DFT results

| formula | space group | case | experiment | method | remark | result |
|---|---|---|---|---|---|---|
| ScInN<sub>2</sub> | P-4m2 | - | - | PET-OMat-S (machine-learned potential) | - | bulk modulus 126 GPa |
| rock-salt CaS | Fm-3m | - | volume 23.03 Å³/atom (diffraction) | SevenNet-l3i5 (machine-learned potential) | - | volume 23.4 Å³/atom |
| Ti2ZrC3 | I4/mmm | - | - | PET-OMAD-S (machine-learned potential) | - | volume 11.0 Å³/atom |
| LuBi<sub>2</sub>O<sub>4</sub>I | P4/mmm | - | - | PET-OMAD-S (machine-learned potential) | - | lowest optical phonon at the zone centre (negative if imaginary) 47.96 cm⁻¹ |
| B1 KBr | - | at a pressure of 1.5 GPa | KBr (Fm-3m) at ambient pressure: shear modulus 7.9 GPa; KBr (NaCl structure, Fm-3m) at ambient pressure: C11 34.76 GPa (single crystal, 298 K, adiabatic, ultrasonic), C44 5.07 GPa (single crystal, 298 K, adiabatic, ultrasonic); KBr (cubic, Fm-3m) at ambient pressure: Young's modulus 26.9 GPa (single crystal), C12 5.8 GPa (single crystal, 298 K); KBr (rock salt, Fm-3m) at ambient pressure: Poisson's ratio 0.272 (293 K, Hill average of single-crystal constants, resonance) | PET-OMAD-S (machine-learned potential) | - | shear modulus (Hill average) 9.01 GPa; Young's modulus (Hill average) 23.81 GPa; elastic constant C11 53.43 GPa; elastic constant C12 6.54 GPa; elastic constant C44 4.14 GPa; Poisson's ratio (Hill average) 0.321 |
| wurtzite AlN | - | biaxially strained by +4.5% in the (0001) plane | - | MEAM (force field) | - | energy relative to the unstrained cell 35.81 meV/atom; mean in-plane stress, positive in tension 10.68 GPa |
| MgZnO<sub>2</sub> | P4/mmm | biaxially strained by +0.8% in the (110) plane | - | r²SCAN | - | energy relative to the unstrained cell 1.063 meV/atom; mean in-plane stress, positive in tension 2.276 GPa |
| L12 Pt<sub>3</sub>Sn | Pm-3m | biaxially strained by -1% in the (001) plane | - | r2SCAN+SOC | - | density of states within about 0.2 eV of the Fermi level 0.281 states/eV per atom; mean Fermi velocity 2.792 10⁵ m/s; energy relative to the unstrained cell 2.721 meV/atom; mean in-plane stress, positive in tension -2.661 GPa |
| TiWAlC | P6<sub>3</sub>mc | - | - | PBEsol | - | density 8.546 g/cm³; mean distance to the nearest neighbour 2.262 Å; lattice constant a 2.994 Å; lattice constant c 13.55 Å; mean distance from the Al site to its 12 nearest neighbours 2.899 Å |
| alpha-Ti | - | at a pressure of 5 GPa | Ti (hcp, P63/mmc) at ambient pressure: Young's modulus 117 GPa, C12 92 GPa (single crystal, 298 K); Ti (hexagonal, P63/mmc) at ambient pressure: C11 162 GPa (single crystal, 298 K); Ti (α (hcp), P63/mmc) at ambient pressure: shear modulus 45.6 GPa (293 K) | PBEsol | - | density of states within about 0.2 eV of the Fermi level 1.020 states/eV per atom; mean Fermi velocity 2.666 10⁵ m/s; shear modulus (Hill average) 46.08 GPa; Young's modulus (Hill average) 124.3 GPa; elastic constant C11 198.6 GPa; elastic constant C12 109.2 GPa |
| NiMo | Pm-3m | - | - | r²SCAN | - | density of states within about 0.2 eV of the Fermi level 1.428 states/eV per atom; mean Fermi velocity 3.451 10⁵ m/s |
| rock-salt LiH | - | - | shear modulus 36 GPa (isotropic average of measured elastic constants), Young's modulus 78.1 GPa (polycrystal, 298 K, 6Li isotope, ultrasound), C11 67.2 GPa (B1, single crystal, 298 K), C12 15 GPa (single crystal, ultrasonic), C44 46.37 GPa (single crystal, 298 K, 7Li isotope, adiabatic) | PBEsol | - | shear modulus (Hill average) 45.66 GPa; Young's modulus (Hill average) 97.53 GPa; elastic constant C11 92.23 GPa; elastic constant C12 10.31 GPa; elastic constant C44 49.10 GPa |
| hexagonal diamond Si | P63/mmc | +0.75% shear strain between [1-100] and [11-20] | unstrained Si (4-layer polytype, P63/mmc): highest zone-centre phonon 516 cm⁻¹ (powder, Raman at room temperature) | modified Tersoff (force field) | without LO-TO splitting | top optical phonon 616 cm-1 |
| CsICl<sub>2</sub> | R-3m | - | - | TPSS | - | hole mass (harmonic mean over directions) 1.521 m_e |
| B3 AlP | - | biaxially strained by -1% in the (001) plane | - | r²SCAN | - | volume 20.3 Å³/atom |
| HfTiN<sub>2</sub> | P-6m2 | - | - | r²SCAN | - | volume 10.6 Å³/atom |
| HfWVC2 | R3m | - | - | r²SCAN | - | lowest optical phonon at the zone centre (negative if imaginary) 100.3 cm⁻¹ |
| Na2CuO2 | I4/mmm | - | - | PBEsol | - | density 3.386 g/cm³; mean distance to the nearest neighbour 1.986 Å; lattice constant a 3.366 Å; lattice constant c 12.25 Å; mean distance from the Cu site to its 2 nearest neighbours 1.733 Å |
| ZrVC | R3m | on the lattice of ZrTiC | - | PBE | - | density of states within about 0.2 eV of the Fermi level 0.969 states/eV per atom; mean Fermi velocity 2.591 10⁵ m/s |
| antifluorite Rb2Se | Fm-3m | - | volume 42.97 Å³/atom (diffraction) | PET-OMAD-S (machine-learned potential) | - | volume 41.9 Å³/atom |
| cubic perovskite CsHgF<sub>3</sub> | - | at a pressure of 2.5 GPa | - | mBJ | - | mean electron mass 0.46 m_e |
| CaCd<sub>2</sub>P<sub>2</sub> | P-3m1 | - | - | PBEsol | without LO-TO splitting | top optical phonon 254 cm-1 |
| C | Fd-3m | uniaxial strain ε = -0.8% along [001] | unstrained C (diamond, Fd-3m): highest zone-centre phonon 1332 cm⁻¹ (single crystal, T2g, Raman) | PBE | without LO-TO splitting | top optical phonon 1313 cm-1 |
| GaAl<sub>2</sub>NSb<sub>2</sub> | Cm | - | - | LDA | - | volume 20.5 Å³/atom |